Computed values

* Sr4CaS5 (No. 139): r2SCAN meta-GGA (remark: without LO-TO splitting) maximum zone-center phonon frequency (no LO-TO splitting) 294 cm^-1
* Ta2NbCN2 (No. 6), shear strain of +1.5% between the [100] and [010] directions: PET-OMat-S (machine-learned potential) (remark: without LO-TO splitting) maximum zone-center phonon frequency (no LO-TO splitting) 709 cm^-1
* V2Mn (No. 139), -0.5% isotropic strain within the (110) plane: HISS (remark: without LO-TO splitting) maximum zone-center phonon frequency (no LO-TO splitting) 428 cm^-1
* K2ZnGeCl6 (No. 146), -1.5% isotropic strain within the (10-10) plane: DFT (PBEsol) (remark: without LO-TO splitting) maximum zone-center phonon frequency (no LO-TO splitting) 344 cm^-1
* Ca2NbO4 (I4/mmm): MACE-MPA-0 (machine-learned potential) (remark: without LO-TO splitting) maximum zone-center phonon frequency (no LO-TO splitting) 636 cm^-1
* Cu2GaPSe4 (No. 121), with the lattice vectors of Cu2GaAsSe4: DFT (PBEsol) (remark: without LO-TO splitting) maximum zone-center phonon frequency (no LO-TO splitting) 238 cm^-1
* CdO (R3m): PET-OMat-S+D3(BJ) (machine-learned potential) (remark: without LO-TO splitting) maximum zone-center phonon frequency (no LO-TO splitting) 446 cm^-1 [measured: CdO (rocksalt, Fm-3m): highest zone-centre phonon 262 cm⁻¹ (infrared measurements)]
* MgGa2SiN4 (No. 121), pressure: 3 GPa: r2SCAN+D3(BJ) (remark: without LO-TO splitting) maximum zone-center phonon frequency (no LO-TO splitting) 830 cm^-1